First-principles data

crystal; symmetry; case; theory; result; measured
baddeleyite (zirconium(IV) oxide); -; (110) slab, 10.9 Å film; optPBE-vdW; calculated minimum direct energy gap 3.716 eV; bulk ZrO2 (monoclinic, P21/c): smallest direct gap 5.3 eV (electron energy loss spectroscopy)
NiTi2; Cmcm, No. 63; -; MEAM (force field); cell volume per atom 15.1 A^3/atom; NiTi2 (Fd-3m): volume 14.94 Å³/atom (diffraction)